We ran HSEsol on the (11-20) surface of Y2ScN3 [P-3m1] (8.4 Å film) and found that its ionisation energy is 3.22 eV.
We ran r²SCAN+rVV10 on a (111) slab of K2PtCl6-type K$_{2}$TiCl$_{6}$ (11.2 Å slab) and found that its ionisation energy is 7.06 eV.
We ran LDA on a (100) slab of monoclinic GaAlP$_{2}$ [C2/m] (6.4 Å slab) and found that its ionisation energy is 5.79 eV.
When a (010) slab of monoclinic Na$_{2}$TlAs [P2$_{1}$/m] (9.1 Å slab) is calculated with HISS+SOC, the ionisation energy is 3.61 eV.
When a two-dimensional (2D) nanosheet of trigonal Ni$_{2}$SeS$_{3}$ [P-3m1] (1 monolayer) is calculated with r²SCAN+D3(BJ), the ionisation energy is 5.66 eV.
When a two-dimensional (2D) nanosheet of monoclinic SnSe [P2$_{1}$/m] (1 monolayer) is calculated with HSE (remark: doubtful: the cells may differ in a second way, such as a distortion that only some of them made, so their differences needn't come from the stated change), the ionisation energy is 4.55 eV. As measured, SnSe (orthorhombic (GeS-type, Pnma)) has an ionisation energy of 4.92 eV ((100) face, XPS secondary cut-off).
When a (100) slab of orthorhombic HgZnSeTe [Pmn2$_{1}$] (4.3 Å slab) is calculated with LDA, the ionisation energy is 5.50 eV.
We ran r²SCAN+rVV10 on a (010) slab of monoclinic In$_{4}$NP$_{2}$As [Cm] (8.0 Å slab) and found that its ionisation energy is 5.41 eV.
We ran HSE on a (010) slab of monoclinic InGa$_{3}$N$_{3}$As [Cm] (3.5 Å slab) and found that its ionisation energy is 5.98 eV.
When a (010) slab of monoclinic Pb$_{4}$SnSe$_{2}$Te$_{3}$ [C2/m] (4.4 Å slab) is calculated with HSE, the ionisation energy is 5.10 eV.
When a sheet of SbAsTe3 [Pnma] (1 layer) is calculated with PBEsol+D3, the ionisation energy is 4.61 eV.
When a (001) slab of monoclinic LuTaO$_{4}$ [C2/m] (13.4 Å slab) is calculated with HSE, the ionisation energy is 8.46 eV.
When a (010) slab of Rh$_{2}$O$_{3}$(II) (10.3 Å slab) is calculated with HSE12, the ionisation energy is 6.27 eV.
When a (010) slab of monoclinic Cd$_{2}$P$_{3}$I [C2/c] (4.6 Å slab) is calculated with GGA-PBEsol, the ionisation energy is 4.33 eV.
When the (100) surface of BaSrMgAs2 [Cmc21] (4.5 Å film) is calculated with r²SCAN, the ionisation energy is 2.62 eV.
When a two-dimensional (2D) nanosheet of monoclinic WSSe [Pm] (1 monolayer) is calculated with TASK, the ionisation energy is 5.44 eV.